Computed values

TiGeSiO₆ in P2, #3, -1% biaxial strain in the (001) plane / mBJ / calculated band gap 5.15 eV
rhombohedral perovskite caesium germanium chloride / HSE06@PBE / calculated band gap 2.78 eV
BiSbGa₂Te₆ in Pm, #6, -0.75% uniaxial strain along [010] / PBE+D3(BJ) / calculated band gap 0.00 eV
PbSiP₂ in R3m, #160, at 8 GPa / DFT (LDA) / calculated band gap 0.00 eV
NaSbO3 in R-3, on the lattice of NaBiO3 / HSE06@PBE / calculated band gap 3.41 eV; vs experiment: unstrained NaSbO3 (ilmenite, R-3): band gap 3.6 eV
Cs2NaLaCl6 in P4/mmm, at 8 GPa / HSE06@PBE / calculated band gap 5.26 eV
Sr2NbTiO6 in P4/mmm, at 12 GPa / revTPSS / calculated band gap 0.00 eV
YScInN₃ in I4mm, #107, +1% biaxial strain in the (100) plane / HSE03 / calculated band gap 1.49 eV
aluminium oxide (Al₂O₃) in C2/m, #12, at 7.5 GPa / HSE06@PBE / calculated band gap 6.84 eV; vs experiment: Al2O3 (θ, C2/m) at ambient pressure: band gap 7.4 eV
W₂SSe₃, two-dimensional (2D) nanosheet / HSE06@PBE / calculated band gap 2.19 eV
B₄N₃P in Cm, #8 / PBE0@PBE / calculated band gap 2.97 eV
Li₂PbTiO₄ in I-4m2, #119 / HSEsol / calculated band gap 1.13 eV
antifluorite disodium sulfide / DFT-r2SCAN / calculated band gap 3.16 eV
InGaN2 in P3m1 / PBE0 / calculated band gap 2.09 eV; vs experiment: In0.5Ga0.5N (alloy, wurtzite, P63mc): band gap 1.75 eV (film, 295 K, optical absorption)
YCd4PO4 in P4/mmm / DFT-r2SCAN / calculated band gap 0.43 eV
In₂PAs in Pm, #6 / DFT-r2SCAN / calculated band gap 0.48 eV
TiMoCoNi in F-43m, #216, on the lattice of TiMoCoAl / DFT-PBE / calculated band gap 0.00 eV
dipotassium telluride (K₂Te) in Fm-3m, #225, +3.6% shear strain between [001] and [110] / DFT (LDA) / calculated band gap 1.86 eV
WMoO₆ in Amm2, #38, +1.5% biaxial strain in the (001) plane / vdW-DF-C09 / calculated band gap 0.00 eV
PbZrO3 in Amm2, +1.6% biaxial strain in the (010) plane / GLLB-SC / calculated band gap 4.85 eV
Pb2SnTiO6 in Pmm2 / DFT-HSE06 / calculated band gap 3.42 eV
TiSiC2 in P63mc / DFT-PBEsol / calculated band gap 0.97 eV
lithium metaarsenite (LiAsO₂) in P4mm, #99, on the lattice of LiSbO2 / GW (G0W0 from PBE) / calculated band gap 1.94 eV
Ba₂ZrTiO₆ in Amm2, #38 / DFT-HSE06 / calculated band gap 4.25 eV; vs experiment: Ba2ZrTiO6 (alloy, Pm-3m): band gap 3.3 eV (diffuse reflectance)
LaYLu₂O₆ in P-3m1, #164 / DFT-r2SCAN / calculated band gap 3.64 eV
ScAlN₂ in R3m, #160 / DFT-HSE06 / calculated band gap 4.21 eV
rhombohedral lanthanum aluminum oxide, at 12 GPa / DFT-r2SCAN / calculated band gap 4.44 eV; vs experiment: LaAlO3 (R-3c) at ambient pressure: band gap 5.6 eV (single crystal, optical measurement)
WPtPd in Imm2, #44, -3.6% biaxial strain in the (001) plane / DFT-PBEsol / calculated band gap 0.00 eV
TiNbCuAl5 in P4/mmm / WC / calculated band gap 0.00 eV
TlGaSSe, two-dimensional (2D) nanosheet / r²SCAN+D3(BJ) / calculated band gap 0.75 eV
Li2Fe2PAs in P4mm, +1% biaxial strain in the (110) plane / DFT-PBEsol / calculated band gap 0.00 eV
GeSi₅N₈ in I-4, #82, +1.6% biaxial strain in the (001) plane, other dimensions held / DFT (LDA) / calculated band gap 3.40 eV